First-principles data

Formula & Space group & System & Theory & Remark & Result & experiment \\
\hline
NiCoGeSi$_3$ & No. 160 & (11-20) surface plane, film thickness 5.7 Å & DFT (PBEsol) & - & work function 4.88 eV & - \\
Y2C electride & R-3m & - & SevenNet-l3i5 (machine-learned potential) & - & volume 23.1 Å³/atom & volume = 22.71 Å³/atom (diffraction) \\
WMoTe4 & C2/m & sheet, 1 layer & HSE06@PBE & - & ionization energy 4.87 eV & - \\
La8O4Se3S5 & P1 & - & DFT (PBEsol) & - & volume 22.7 Å³/atom & - \\
Cu2WS4 & P-42m & sheet, 2 layers & HSE06 hybrid DFT & - & theoretical band gap 2.41 eV & Cu2WS4 (I-42m): optical gap = 2.1 eV (roughly, at an unstated temperature, by diffuse reflectance, on a powder) \\
BiY$_2$O$_2$ & No. 139 & point defect V$_\text{O}^{0}$, 25-atom host supercell & r2SCAN meta-GGA & - & density of states within about 0.4 eV of the Fermi level 0.226 states/eV per atom & - \\
GaAlNP & P3m1 & neutral P interstitial, under +0.8% of biaxial strain in the (0001) plane, 32-atom cell, from the pure elements & r2SCAN meta-GGA & - & defect formation energy 2.46 eV & - \\
HfZr3Se2S6 & C2 & - & r2SCAN meta-GGA & doubtful: the cell and its end members may not have kept one structure & energy of mixing from HfZr3S8 and HfZr3Se8 in the C222 structure 12.81 meV/atom & - \\
Al$_2$Ti & - & (001)-oriented film, thickness of about 12 Å, with substitution of the outermost Al by Pt & DFT (PBEsol) & - & theoretical band gap 0.00 eV & - \\
LaKCl$_4$ & No. 166 & point defect V$_\text{Cl}^{0}$ (10-fold site), 24-atom host supercell & DFT (PBE) & - & net spin moment of the cell 1 μB; largest spin moment on one atom 0.140 μB & - \\
MoSTe & - & point defect Bi$_\text{Te}$ in a sheet, 1 out of 12 & r2SCAN meta-GGA & doubtful: it includes the strain energy of another functional's geometry & substitution energy 1.38 eV & - \\
AlSb & - & - & r2SCAN meta-GGA & - & volume 29.6 Å³/atom & volume = 28.86 Å³/atom (diffraction) \\
SnTaSe$_4$ & No. 10 & two-dimensional crystal, layer count 1 & r2SCAN meta-GGA & - & work function 5.37 eV & - \\
Mo$_4$Ti & No. 87 & (1 1 0) surface plane, film thickness 15.0 Å & DFT (PBE) & - & work function 3.90 eV & - \\
HfBa$_2$O$_4$ & No. 139 & (0 0 1) surface plane, film thickness 20.4 Å & DFT-LDA & doubtful & theoretical smallest direct gap 3.439 eV & - \\
C40 MoSi$_2$ & - & (0001) surface plane, film thickness 4.4 Å & r2SCAN meta-GGA & - & mean distance to the nearest neighbour 2.498 Å; distance between the film's outermost nuclei 2.168 Å; shortest distance between two atoms 2.498 Å & - \\
CdInGaSe4 & I-4 & - & HSE06@PBE & - & theoretical band gap 1.90 eV & - \\
LaGdPt2Bi2 & P-4m2 & - & HSE06 hybrid DFT & doubtful: it includes the strain energy of another functional's geometry & energy of mixing from GdPtBi and LaPtBi in the F-43m structure 6.894 meV/atom & - \\
rock-salt LiCl & No. 225 & (1 1 0) surface plane, film thickness 14.3 Å & optB88-vdW & - & theoretical band gap 5.20 eV & bulk LiCl (Fm-3m): band gap = 9.4 eV \\
TiCs$_2$Cl$_6$ & No. 225 & point defect O$_\text{Cl}$, 1 out of 24 & PBE0 & - & theoretical widest gap near the Fermi level 3.040 eV; theoretical gap between filled and empty levels 1.127 eV; net spin moment of the cell 1 μB; largest spin moment on one atom 0.390 μB & TiCs2Cl6 (Fm-3m): optical gap = 2.54 eV (film, optical absorption onset) \\
hexagonal LaCl$_3$ & - & - & HSE06@PBE & - & theoretical band gap 6.60 eV & band gap = 7.0 eV \\
AgCa$_2$Ge & No. 38 & (0 1 0) surface plane, film thickness 5.8 Å & PET-OMAD-S (machine-learned potential) & - & surface energy 0.70 J/m2 & - \\
Rb$_3$Cs$_3$Cl$_3$IBr$_2$ & No. 35 & point defect V$_\text{Cs}^{0}$ (next to 2 Br, 4 Cl, 4 Cs, 2 I and 2 Rb), 36-atom host supercell & DFT (PBEsol) & - & mean outward shift of the defect site's first shell of neighbours -0.029 Å; largest shift of a host atom 0.557 Å & - \\
HfN & No. 194 & (11-20) surface plane, film thickness 9.4 Å & DFT-LDA & - & work function 4.20 eV & HfN (Fm-3m): work function = 3.7 eV \\
Sn$_2$GeSi & No. 160 & (11-20) surface plane, H-terminated 8.6 Å slab & optB88-vdW & - & electron affinity 3.87 eV & - \\
AlGa$_4$P$_5$ & No. 44 & (1 0 0) surface plane, film thickness 3.9 Å & r2SCAN+D3(BJ) & - & ionization energy 5.90 eV & - \\
MoWS$_4$ & No. 160 & point defect F$_\text{i}^{0}$, 24-atom host supercell & DFT-LDA & - & theoretical widest gap near the Fermi level 0.736 eV; theoretical gap between filled and empty levels 0.000 eV & Mo0.5W0.5S2 (R3m): optical gap = 1.87 eV (nanostructure, 1 layer, 295 K, reflectance contrast) \\
Zn$_3$CdMg$_2$O$_6$ & No. 156 & point defect Ag$_\text{Zn}$ (site 1 of 3), 1 out of 9 & PBE0 & - & theoretical widest gap near the Fermi level 1.496 eV; theoretical gap between filled and empty levels 0.000 eV & - \\
Cd₂Zn₂SSeTe₂ & Pm, No. 6 & - & r2SCAN meta-GGA & doubtful: it includes the strain energy of another functional's geometry & energy of formation -0.64 eV/atom & - \\
In$_3$PAsSb & No. 8 & - & DFT (PBEsol) & - & lattice constant a 14.45 Å; lattice constant b 4.355 Å; lattice constant c 6.156 Å & - \\
marcasite-type NiAs$_2$ & - & (1 0 0) surface plane, film thickness 7.0 Å & DFT (PBE) & - & surface energy 1.23 J/m2 & - \\
AlAg & No. 166 & - & r2SCAN+D3(BJ)-ATM & doubtful & density of states within about 0.4 eV of the Fermi level 0.309 states/eV per atom & - \\